orthorhombic GaAl3Nb4Zr4 (Amm2)
functional: r2SCAN meta-GGA
density of electronic states g(E) within roughly 0.4 eV on either side of the Fermi level: 0.774 states/eV per atom
highest Gamma-point phonon wavenumber of the calculated cell: 333.5 cm^-1

orthorhombic ordered MgS0.4Se0.6 (Imm2)
functional: r2SCAN meta-GGA
average electron effective mass: 0.24 m_e

monoclinic TlWOBr4 (C2/m), -0.8% biaxial strain in the (100) plane
functional: DFT-LDA
density of electronic states g(E) within roughly 0.2 eV on either side of the Fermi level: 0.848 states/eV per atom

monoclinic VNbZrN3 (Cm)
functional: HSE06 hybrid DFT
calculated electronic band gap: 0.00 eV

monoclinic Be2MgSe3 (Cc)
functional: PET-OMAD-S (machine-learned potential)
heat of formation: -0.91 eV atom⁻¹

Ag10SiGe (Imm2)
functional: HSE06 hybrid DFT
cell volume per atom: 17.4 Å^3/atom

monoclinic InNa5O4 (C2/m)
functional: r2SCAN meta-GGA
highest Gamma-point phonon wavenumber of the calculated cell: 524.8 cm^-1

tetragonal PdCoNb4Ti6 (I4/mmm), +0.5% biaxial strain in the (110) plane
functional: HSE06 hybrid DFT
density of electronic states g(E) within roughly 0.4 eV on either side of the Fermi level: 1.019 states/eV per atom
strain energy: -0.161 meV per atom
mean in-plane stress (negative in compression): -0.545 GPa

hexagonal Cu2YMg (P63/mmc)
functional: r2SCAN meta-GGA
density of electronic states g(E) within roughly 0.2 eV on either side of the Fermi level: 0.718 states/eV per atom
Hill shear modulus: 31.19 GPa
VRH-averaged elastic modulus E: 82.39 GPa
elastic stiffness coefficient c11: 115.0 GPa
elastic stiffness coefficient c12: 56.15 GPa
elastic stiffness coefficient c13: 58.01 GPa

monoclinic AlYSi2O7 (C2)
functional: MACE-MPA-0 (machine-learned potential)
heat of formation: -3.19 eV atom⁻¹

tetragonal ZnRuTi2 (P4/mmm), -1% uniaxial strain along [001]
functional: PET-OMAD-S (machine-learned potential)
minimum optical phonon frequency ω_min at the Γ point (imaginary modes negative): 146.2 cm^-1

PbSn2Te3 (P-3m1)
functional: DFT (PBEsol)
remark: without LO-TO splitting
highest phonon wavenumber at q = 0 (without LO–TO splitting): 132 cm^-1

InSb-I
functional: r2SCANh
calculated electronic band gap: 0.44 eV
measured: band gap = 0.18 eV (zincblende, 298 K)

rhombohedral GaHf2N (R3m), at 5 GPa
functional: HSE06 hybrid DFT
calculated electronic band gap: 0.00 eV

orthorhombic Mo5Al (Cmmm)
functional: HSE06 hybrid DFT
cell volume per atom: 15.3 Å^3/atom

orthorhombic CoGe (Pnma), -1% biaxial strain in the (010) plane
functional: HSE06 hybrid DFT
calculated electronic band gap: 0.00 eV
measured: unstrained CoGe (P213): band gap = 0 eV (metallic, no gap)